C10Br8N2 (P21/c), at 3 GPa by MACE-MPA-0+D3(BJ) (machine-learned potential) (remark: without LO-TO splitting) => highest zone-center phonon frequency 2042 cm⁻¹
8H-SiC by EDIP (force field) => volume 10.4 Å³ per atom [expt.: volume = 10.34 Å³/atom (8-layer polytype, diffraction)]
rhombohedral KNbO3, +2.25% shear, axes [11-20] and [1-100] by PET-OMAD-S (machine-learned potential) => energy relative to the unstrained cell 1.312 meV/atom, shear stress 1.475 GPa
tetragonal Li8Pb (I4/mmm) by LDA (VWN) => density of states within about 0.2 eV of the Fermi level 0.400 states/eV per atom
hexagonal TiCo7 (P-6m2) by PBEsol (remark: doubtful) => transverse speed of sound in a polycrystal 3.283 km/s, elastic Debye temperature 495.5 K
beta-GaSe (P63/mmc), +1% uniaxial strain along [11-20] by HSE06+D3 => computed smallest direct gap 1.840 eV, energy relative to the unstrained cell 1.099 meV/atom, uniaxial stress, positive in tension 0.898 GPa [expt.: unstrained GaSe (P63/mmc): smallest direct gap = 1.97 eV (powder, diffuse reflectance)]
rhombohedral CsTcI6 (R-3m) by r2SCAN => formation energy -0.58 eV per atom
MnMoAs2 (Pmn21), spins parallel by HSE06 => net magnetic moment 0.77 μB per atom
tetragonal ordered Hf0.2Zr0.8N (I4/mmm), (001) in-plane biaxial strain of +1.2% by LAK => density of states within about 0.2 eV of the Fermi level 0.328 states/eV per atom
orthorhombic IrMoO5 (Amm2), pressurized to 2 GPa by r2SCAN => volume 12.9 Å³ per atom
monoclinic C12H8AgN5O3 (C2) by rVV10 (remark: doubtful) => mean electron effective mass 2.65 electron masses
rhombohedral Tl2SbBi (R3m) by PBEsol => computed band gap 0.00 eV